DFT results

CaLiN (space group P42/mmc)
functional: DFT-r2SCAN
formation energy per atom: -0.76 eV per atom
experiment: CaLiN (Pnma): formation enthalpy -217 kJ/mol (powder, high-temperature oxide melt drop solution calorimetry)

Ag2CrO4 (space group Fddd)
functional: DFT-PBE
calculated density: 5.25 g cm⁻³
energy relative to the most stable decomposition products: -11 meV per atom
cohesive energy: 4.17 eV per atom
experiment: Ag2CrO4 (Pnma): density 5.625 g/cm³ (298 K)

Sn2NaP2 (space group R-3m)
functional: DFT-r2SCAN
calculated density: 4.45 g cm⁻³
energy relative to the most stable decomposition products: -15 meV per atom
cohesive energy: 3.16 eV per atom
density of states at the Fermi level: 0.27 per eV per atom

LiMnC2O6 (space group P2/c)
functional: r2SCAN+U
total magnetic moment per atom: 0.00 μB/atom

ZrB (space group Cmcm)
functional: DFT-r2SCAN
calculated band gap E_g: 0.00 eV
experiment: ZrB (cubic, Fm-3m): band gap 0 eV (a metal, no gap)

CdSnSeCl2 (space group Cmcm)
functional: r2SCAN+rVV10
calculated density: 4.90 g cm⁻³
energy relative to the most stable decomposition products: 16 meV per atom
cohesive energy: 3.06 eV per atom

TiCr2Li3O6 (space group C2/m)
functional: r2SCAN+U
calculated density: 4.15 g cm⁻³
energy relative to the most stable decomposition products: 26 meV per atom

Zn2PtEuGe (space group I4mm)
functional: DFT-r2SCAN
V/N: 19.2 Å^3/atom

Fe2MnSb2O10 (space group C2)
functional: r2SCAN+U
calculated density: 5.91 g cm⁻³

CuTi5P3 (space group Amm2)
functional: DFT-PBEsol
calculated density: 5.31 g cm⁻³
density of states at the Fermi level: 0.47 per eV per atom

schiavinatoite (NbBO4)
functional: DFT-PBE
total magnetic moment per atom: 0.00 μB/atom

SrCsCl3 (space group P213)
functional: DFT-r2SCAN
calculated lowest direct bandgap: 5.51 eV

sulvanite-type NbCu3Se4
functional: DFT-r2SCAN
calculated density: 5.49 g cm⁻³
energy relative to the most stable decomposition products: -96 meV per atom
cohesive energy: 4.14 eV per atom

EuCsBr2Cl (space group Pnma)
functional: r2SCAN+rVV10
modulus of elasticity in shear: 9 GPa
modulus of elasticity in tension: 23 GPa

Re2W3B2 (space group C2/c), no spin
functional: DFT-r2SCAN
calculated band gap E_g: 0.00 eV

NaMnO2 (space group Pmmn)
functional: r2SCAN+U
largest local moment: 3.32 Bohr magnetons
experiment: NaMnO2 (C2/m): ordered moment 2.92 μB (for Mn)